First-principles data

Compound; Symmetry; System; Theory; ΔEf [eV/atom]; experiment
HfTi2W; F-43m; -; r2SCAN; 0.10; -
Co3Si6H; R-3m; -; r2SCAN; -0.25; -
Ti6AgIn; P4/mmm; -; r2SCAN; -0.05; -
SrLa4AcGa5HfO18; P3; -; r2SCAN; -3.06; -
Ca4Ag4Bi2O9; P-3; no spin; r2SCAN; -1.69; -
AlSbO4; I4_1md; -; r2SCAN; -2.31; -
Ta6C2N; P-31m; -; r²SCAN+rVV10; -0.83; -
D022 VAl3; I4/mmm; -; r2SCAN; -0.34; formation enthalpy -111 kJ/mol (at 298 K, by calorimetry)
ZrWRe; Imma; -; r2SCAN; -0.29; -
HfTaC2; Fd-3m; -; r2SCAN; -0.93; -
DyNi2Si; R-3m; -; r2SCAN; -0.71; -
VW4B3; Cmcm; -; r2SCAN; -0.42; -